DFT results

The (110) surface of YPtSb (space group F-43m) (11.5 Å film) was studied in r²SCAN+rVV10, where its work function equals 3.66 eV.
monoclinic ordered Ga0.6Al0.4P0.2Sb0.4As0.4 (space group Cm, No. 8) was studied in PET-OMat-S (machine-learned potential), where its volume equals 25.5 Å³/atom.
A neutral native nitrogen interstitial in trigonal germanium nitride (Ge3N4) (space group P31c, No. 159) (28 atoms per supercell) was studied in DFT (PBEsol), where its largest shift of a host atom equals 0.579 Å.
Within revPBE, cubic aluminum (Al) (space group Fm-3m, No. 225) is found to have a density of states within about 0.4 eV of the Fermi level of 0.415 states/eV per atom, a Drude plasma energy (mean over directions) of 12.40 eV and a resistivity times mean free path, ρλ (mean over directions) of 5.041 10⁻¹⁶ Ω m². When it is measured, the plasma energy is 15.3 eV (Drude fit to optical data) and the product of resistivity and mean free path is 7.6 10⁻¹⁶ Ω m² (single crystal, by Fuchs' model, residual resistivity against thickness).
Sb substituting for Se (site 1 of 3) in La3CuGeSe7 (space group P63) (1 in 14) was studied in PW91, where its net spin moment of the cell equals 0.998 μB and its largest spin moment on one atom equals 0.438 μB.
Within DFT (r2SCAN), an antimony-on-selenium substitution (next to 2 Mo and 1 W) in a sheet of ordered W0.5Mo0.5Se2 (1 out of 24) is found to have a work function of 5.30 eV.
Within DFT (PBEsol), the (11-20) surface of CdZnSSe (space group R3m) (8.0 Å film) is found to have a calculated smallest direct gap of 1.713 eV. Experiment gives Cd0.5Zn0.5S0.5Se0.5 (wurtzite, P63mc) a band gap of 2.45 eV (film, 300 K, optical transmission).
A (100)-oriented film of Ni3Pd2 (roughly 7 Å in thickness, a {211} face of the cubic parent, outermost palladium substituted with gold) was studied in DFT (PBE), where its work function equals 4.85 eV.
Within DFT (PBE), a neutral V-on-Nb antisite in TaNbVN3 (space group Amm2) (30-atom cell) is found to have a density of states within about 0.4 eV of the Fermi level of 0.165 states/eV per atom.
Within revPBE, hexagonal ZnCo (space group P6/mmm, No. 191) is found to have a net moment of 0.65 μB/atom.
A freestanding sheet of rhombohedral BiSbSTe2 (space group R3m, No. 160) (3-layer) was studied in MS2 (remark: doubtful), where its ionization energy equals 6.01 eV.
orthorhombic SeS3 (space group Cmc2_1, No. 36) was studied in rev-vdW-DF2, where its energy of formation equals 0.13 eV/atom.
Within DFT (PBE), a carbon-on-nitrogen substitution (1-fold site) in a sheet of MoBiN3 (dopant: C, 6.67%) is found to have a height between the outermost atoms of 3.559 Å, a mean distance from the doped site to its nearest neighbour of 1.747 Å and a change in area per atom of 0.088 %.
Within DFT (PBEsol), a freestanding sheet of ordered GeSe0.25S0.75 is found to have an electron affinity of 3.37 eV.
Within r²SCAN+D3(BJ), a cadmium-on-indium substitution (6-fold site) in trigonal GaIn2SeS3 (space group P3m1, No. 156) (1 out of 8) is found to have a density of states within about 0.4 eV of the Fermi level of 0.318 states/eV per atom.
Within DFT (PBE), a neutral vacant silicon site (site 3 of 4) in orthorhombic NbTiSi4 (space group Amm2, No. 38) (30-atom cell, chemical potentials of the pure elements) is found to have a defect formation energy of 0.44 eV.
monoclinic SbAs7S12 (space group Pm, No. 6) was studied in PBE+D3(BJ), where its density equals 4.052 g/cm³, its mean distance to the nearest neighbour equals 2.340 Å, its lattice constant a equals 10.54 Å, its lattice constant b equals 3.590 Å, its lattice constant c equals 11.16 Å and its β of the conventional cell equals 90.30 °.
Within HSE06@PBE, a (11-20)-oriented surface of CuPt-ordered Ga0.5Al0.5As (8.0 Å thick film) is found to have a calculated smallest direct gap of 2.131 eV.
tetragonal Al2RhCo (space group P4/mmm, No. 123) was studied in r²SCAN+rVV10, where its density of states within about 0.2 eV of the Fermi level equals 0.269 states/eV per atom, its mean Fermi velocity equals 4.845 10⁵ m/s, its spin polarisation near the Fermi level equals 48.47 % and its largest spin moment on one atom equals 0.649 μB.
Within PW91, a (100)-oriented surface of orthorhombic AlCuRu2 (space group Pmn2_1, No. 31) (4.3 Å thick film) (remark: doubtful: it includes the strain energy of another functional's geometry) is found to have a surface energy of 1.43 J/m2.
Within DFT (PBEsol), the (11-20) surface of Pb4GeSeTe4 (space group R3m) (4.4 Å film) is found to have a mean distance to the nearest neighbour of 2.880 Å, a distance between the film's outermost nuclei of 2.599 Å and a shortest distance between two atoms of 2.515 Å.
hexagonal CaKCO3F (space group P-6m2, No. 187) was studied in HSE06@PBE, where its calculated widest gap near the Fermi level equals 6.089 eV and its calculated gap between filled and empty levels equals 6.089 eV.
A freestanding sheet of monoclinic H4SnN2F2 (space group C2/m, No. 12) (2-layer) was studied in SevenNet-l3i5+D3(BJ) (machine-learned potential), where its cleavage energy equals 0.54 J/m2.
Within BLYP, the (100) surface of V2RuCoSi2 (space group Pmn21) (7.4 Å film) is found to have a work function of 4.34 eV.